DFT results

compound	symmetry	case	method	remark	result	experimental value
MgBeZn2Se4	I-42m, #121	-	PBEsol	-	density 4.586 g/cm³; mean distance to the nearest neighbour 2.329 Å; lattice constant a 5.640 Å; lattice constant c 10.93 Å; mean distance from the Be site to its 4 nearest neighbours 2.237 Å	-
KNp2Te6	Immm, #71	-	HSE06	doubtful: the k-points may have missed a band edge, or a crossing of bands	spin polarisation near the Fermi level 64.04 %; largest spin moment on one atom 3.570 μB	-
CrRhPtPd	P4mm, #99	-	vdW-DF2	-	magnetic moment 0.00 μB per atom	-
Sc6TeO12	R-3	-	PBEsol	-	volume 11.3 Å³ per atom	-
CS2 (carbon disulfide)	Cmce, #64	-	HSE06+D3	-	lattice constant a 6.636 Å; lattice constant b 5.601 Å; lattice constant c 9.527 Å; density 1.428 g/cm³; mean distance to the nearest neighbour 1.542 Å; shortest distance from C to its first shell of neighbours 1.542 Å	a = 6.344, b = 5.524, c = 8.997 Å (single crystal, 143 K, single-crystal X-ray diffraction, on the paper's own axes), density 1.554 g/cm³
AgCN	R3m	-	mTASK	-	electron effective mass 0.70 electron masses	-
Ag3Rh3Co6Al4	Cm, #8	-	r²SCAN	-	formation energy -0.16 eV per atom	-
SbF3	P63/mmc	-	PBEsol	doubtful	hole mass (harmonic mean over directions) 1.874 m_e	-
Ba2YInAg2S2Se4	C2/m, #12	-	r2SCAN0	-	theoretical smallest direct gap 2.316 eV	-
Mg2RuCu	P4/mmm, #123	(110) biaxial strain, ε = +3%	r2SCAN-L	-	density of states within about 0.2 eV of the Fermi level 0.477 states/eV per atom; mean Fermi velocity 4.255 10⁵ m/s; energy relative to the unstrained cell 14.03 meV/atom; mean in-plane stress, positive in tension 5.142 GPa	-
SrPtF6	Fm-3m, #225	(001) biaxial strain, ε = +3%	LDA	-	volume 20.3 Å³ per atom	-
SrHOF	P63mc	-	mBJ	-	electron effective mass 0.61 electron masses	-